Ti4CN3 (space group No. 47), at 12 GPa / GFN1-xTB (tight binding) / mean atomic volume: 9.0 A^3/atom
Cs2Se3 (cesium selenide) (space group No. 36) / PBEsol / crystallographic density D_x: 4.641 g/cc / average nearest-neighbor distance ⟨d_NN⟩: 2.851 Å / unit cell dimension a: 7.742 Å / length of lattice vector b: 11.56 Å / cell parameter along the c axis: 8.037 Å / average distance from the Se site to its first coordination shell: 2.398 Å; vs measured: a = 8.015, b = 11.406, c = 8.282 Å (diffraction, on the paper's own axes)
Hf3TiN4 (space group R-3m) / PET-MAD-S 1.6 (machine-learned potential) / mean atomic volume: 11.1 A^3/atom
Sn4C3Ge (space group No. 115) / PBE+D3(BJ) / mean atomic volume: 19.0 A^3/atom
Hg2Cd2S3Se (space group No. 156), -1.5% biaxial strain in the (11-20) plane / PBEsol / energy difference ΔE with respect to the unstrained lattice: 2.743 meV per atom / mean in-plane stress (negative in compression): -1.055 GPa
A15 Mo3Pt / EAM (force field) / mean atomic volume: 16.0 A^3/atom; vs measured: volume 15.50 Å³/atom (diffraction)
FeCo2 (space group I4/mmm) / r2SCAN / electronic DOS in a window of about ±0.2 eV centered on the Fermi energy: 0.681 states/eV per atom / Fermi-surface average of v_F: 4.435 10⁵ m/s / electron spin polarization in an energy window around E_F: -63.47 % / largest on-site spin moment: 2.900 Bohr magnetons
CdZnF4 (cadmium zinc fluoride) (space group No. 65) / GW (G0W0 from PBE) / computed VBM–CBM gap: 6.05 eV
Ag-Cu-Al compound AgCuAl2 (space group No. 10) / rev-vdW-DF2 / D(E_F): 0.317 states/eV per atom / Fermi-surface average of v_F: 9.170 10⁵ m/s
BaSr2Ru3O9 (barium strontium ruthenium oxide) (space group No. 65), -1.5% biaxial strain in the (100) plane / PBE (remark: doubtful) / magnetic moment per atom: 0.34 μB/atom
HfSSe (space group No. 156), -1.2% biaxial strain in the (0001) plane / MACE-MPA-0+D3(BJ) (machine-learned potential) / mean atomic volume: 22.3 A^3/atom
B2 CoFe (space group Pm-3m) / PBE / enthalpy of formation: -0.06 eV/atom
GeCrTe3, 2D sheet, +3.6% biaxial strain in its plane / MACE-MPA-0 (machine-learned potential) / energy difference ΔE with respect to the unstrained lattice: 20.68 meV per atom / average in-plane stress σ_2D (+ tensile, − compressive): 2.033 N/m
Pt2CoCu9 (space group P4/mmm) / EAM (force field) / mean atomic volume: 11.7 A^3/atom
InGaAs2 (indium gallium arsenide) (space group No. 8) / PBEsol / mean atomic volume: 25.3 A^3/atom
ZnO (zinc oxide) (space group No. 186) / SevenNet-l3i5 (machine-learned potential) (remark: without LO-TO splitting) / highest phonon wavenumber at q = 0 (without LO–TO splitting): 528 1/cm